crystal; space group; case; experiment; functional; remark; result
C40 moly disilicide; -; (0001) surface plane, 8.8-Å-thick slab; -; r2SCAN; doubtful: it includes the strain energy of another functional's geometry; surface energy 2.15 J/m2
BiHf3SbW3; #146; -; -; PET-OMAD-S (machine-learned potential); -; energy of mixing from Hf3W3Sb2 and Hf3W3Bi2 in the R32 structure 2.707 meV/atom
FeAsS; P21/c; (010) surface, 14.0 Å film; -; PBEsol; doubtful; "mean distance to the nearest neighbour 2.200 Å; distance between the film's outermost nuclei 12.74 Å; shortest distance between two atoms 2.076 Å"
CIn2O; #160; neutral carbon vacancy defect (Vac_C), vs. pure elements, 28 atoms/cell; -; MACE-MPA-0 (machine-learned potential); -; formation energy -1.79 eV
spinel zinc gallium oxide; #227; zinc-site copper (Cu_Zn), on 1 of 4 sublattice sites; -; SevenNet-l3i5 (machine-learned potential); -; substitution energy 2.69 eV
corundum-type diindium trioxide; -; (0001) surface plane, 9.8-Å-thick slab; bulk In2O3 (Ia-3): optical gap 3.7 eV (roughly, the onset of strong absorption, above a weak onset, at an unstated temperature); r2SCAN; -; calculated smallest direct gap 1.955 eV
B19 IrW; #51; (100) surface plane, 4.4-Å-thick slab; -; PET-OMAD-S (machine-learned potential); -; surface energy 2.72 J/m2
ordered InSb0.75P0.25; #215; neutral indium-on-antimony antisite (In_Sb), vs. pure elements, 32 atoms/cell; -; PBEsol; doubtful; formation energy 1.07 eV